1. hexagonal Ca₂H₃O₆P (space group P6̄2m), uniaxially strained by +1.2% along [0001]: GGA-PBEsol volume 10.3 Å³/atom
2. orthorhombic Ge₂Si (space group Imm2), under an applied pressure of 2 GPa: Tersoff (force field) volume 21.2 Å³/atom
3. trigonal ordered In₀.₇₅Ga₀.₂₅Se₀.₇₅S₀.₂₅ (space group P3m1), under biaxial strain of +1.5% in the (0001) plane: HSEsol calculated smallest direct gap 0.760 eV
4. SnGe3Si2N8 (space group Pm): PBE+D3 calculated band gap 2.01 eV
5. cubic Au₃NaS₂ (space group Fd3̄m): HSE06@PBE calculated smallest direct gap 0.892 eV
6. SnHfS3 (space group Pnma): HSEsol calculated band gap 1.42 eV
7. tetragonal Co₅PtTi₄ (space group P4/mmm): GGA-PBEsol calculated band gap 0.00 eV
8. trigonal C₂Ge₂PbSi₃ (space group P3m1): rev-vdW-DF2 density 5.707 g/cm³, mean distance to the nearest neighbour 2.117 Å, lattice constant a 3.205 Å, lattice constant c 15.07 Å, mean distance from the Pb site to its first shell of neighbours 2.626 Å
9. tetragonal Fe₂PdRu (space group P4/mmm): SCAN (remark: not the ground state; doubtful: it includes the strain energy of another functional's geometry) formation energy 0.01 eV/atom
10. monoclinic C₅Cr₆ (space group C2/m): WC density of states within about 0.4 eV of the Fermi level 1.008 states/eV per atom
11. InGaS2 (space group P-6m2): PBEsol+D3 electron effective mass 0.15 m_e
12. orthorhombic Pt₃Ta (space group Pmmn), under biaxial strain of -2% in the (001) plane: GGA-PBEsol volume 15.0 Å³/atom [experimental value: unstrained Pt3Ta (Pmmn): volume = 15.39 Å³/atom (diffraction)]
13. trigonal Bi₂Pt (space group P31m): GGA-PBEsol (remark: doubtful: it includes the strain energy of another functional's geometry) formation energy -0.23 eV/atom
14. NaCl-type InTe: r²SCAN+D3(BJ) density of states within about 0.2 eV of the Fermi level 0.453 states/eV per atom, mean Fermi velocity 9.987 10⁵ m/s
15. tetragonal O₂Ti (space group P4₂/nmc): GGA-PBEsol density 4.572 g/cm³, mean distance to the nearest neighbour 1.891 Å, lattice constant a 3.366 Å, lattice constant c 5.120 Å, mean distance from the Ti site to its 4 nearest neighbours 1.891 Å [experimental value: O2Ti (rutile, P42/mnm): density = 4.24 g/cm³ (specific gravity of mineral)]
16. α-BeO, under biaxial strain of +1.6% in the (101̄0) plane: MACE-MPA-0 (machine-learned potential) lowest optical phonon at the zone centre (negative if imaginary) 300.9 cm⁻¹
17. HfS₂, two-dimensional crystal: PET-OMat-S (machine-learned potential) lowest optical phonon at the zone centre (negative if imaginary) 124.7 cm⁻¹
18. rhombohedral ordered Sn₀.₅Ge₂Si₀.₅N₄ (space group R3m): GGA-PBEsol bulk modulus 229 GPa
19. trigonal HfTe₆VZr (space group P3m1): PBE+D3(BJ) volume 26.6 Å³/atom
20. orthorhombic B₃InN₃P (space group Pmm2): PBE+D3(BJ) calculated band gap 0.19 eV
21. orthorhombic CrNSiW (space group Pmm2): revPBE density of states within about 0.2 eV of the Fermi level 0.511 states/eV per atom, mean Fermi velocity 2.715 10⁵ m/s, spin polarisation near the Fermi level 13.05 %, largest spin moment on one atom 1.212 μB
22. WMoSeS2Te, sheet, +1.6% uniaxial strain along a shortest lattice vector, other dimensions held: GGA-PBE (remark: doubtful) electron affinity 4.39 eV
23. trigonal ClI₂Na₃ (space group P3̄m1): SevenNet-0 (machine-learned potential) shear modulus (Hill average) 8.75 GPa, Young's modulus (Hill average) 22.43 GPa, elastic constant C11 28.60 GPa, elastic constant C12 11.46 GPa, elastic constant C13 11.96 GPa, elastic constant C33 26.04 GPa
24. LiAlSn2O6 (space group Pmm2): SCAN (remark: doubtful: it includes the strain energy of another functional's geometry) formation energy -1.99 eV/atom
25. monoclinic ordered Ge₂.₅Sn₀.₅N₄ (space group Pm): r²SCAN (remark: doubtful) hole mass (harmonic mean over directions) 5.736 m_e
26. CuIn5Se8 (space group P-42m), +1% biaxial strain in the (001) plane: GGA-PBEsol strain normal to the (001) plane -1.083 %
27. rhombohedral InSbSe₂Te (space group R3m), lattice fixed to that of BiSbSe₂Te: PBE+D3(BJ) bulk modulus 23 GPa
28. tetragonal GaS₂Tl (space group I4/mcm): r²SCAN electron effective mass 0.32 m_e
29. orthorhombic BiKO₆Sn₂ (space group Amm2), uniaxially strained by -2% along [010]: LDA hole mass (harmonic mean over directions) 1.624 m_e
30. tetragonal ordered Ga₀.₈₇₅Al₀.₁₂₅As (space group P4̄m2): HSE06@PBE calculated band gap 1.40 eV
31. tetragonal La₂MgO₄ (space group I4/mmm), uniaxially strained by +0.8% along [110]: GGA-PBE (remark: doubtful) hole mass (harmonic mean over directions) 1.799 m_e
32. cubic Ag₆Cl₈Mg (space group Fm3̄m), under biaxial strain of +0.8% in the (110) plane: PBE0@PBE calculated smallest direct gap 3.358 eV